DFT results

formula  space group  case  method  result  experiment
fcc Al  -  ε_biax = +1.5% in the (001) plane, all other strains zero  DFT (r2SCAN)  density of states within about 0.2 eV of the Fermi level 0.360 states/eV per atom; mean Fermi velocity 15.42 10⁵ m/s; Drude plasma energy (mean over directions) 12.38 eV; Drude plasma energy (in the basal plane) 12.47 eV; Drude plasma energy (along c) 12.20 eV; resistivity times mean free path, ρλ (mean over directions) 5.314 10⁻¹⁶ Ω m²  unstrained Al (Fm-3m): plasma energy 12.3 eV (Drude fit to optical data), plasma energy 14.8 eV, plasma energy 15.1 eV (Drude plasma energy), product of resistivity and mean free path 7.6 10⁻¹⁶ Ω m² (single crystal, by Fuchs' model, residual resistivity against thickness)
C1 N1 Nb2 Zr2  P4mm  -  PET-MAD-S 1.6 (machine-learned potential)  lowest optical phonon at the zone centre (negative if imaginary) 115.1 cm⁻¹  -
Cd2 S3 Zn1  P3m1  -  DFT (PBEsol)  volume 22.9 Å³ per atom  -
Te1 Zn1  F-43m  uniaxial ε_[111] = +3%, ε_⊥ = 0  hybrid DFT (HSE06)  theoretical smallest direct gap 2.046 eV  unstrained Te1 Zn1 (F-43m): band gap 2.3 eV (300 K)